KCuGaF6 (C2, #5)
functional: PBEsol
volume: 15.2 Å3/atom
experiment: KCuGaF6 (P21/c): volume 13.52 Å³/atom (diffraction)